First-principles data

Formula	Symmetry	lab value	Theory	Formation energy [eV per atom]
MnP-type NiSi	Pnma	formation enthalpy = -86.3 kJ/mol	r2SCAN	-0.48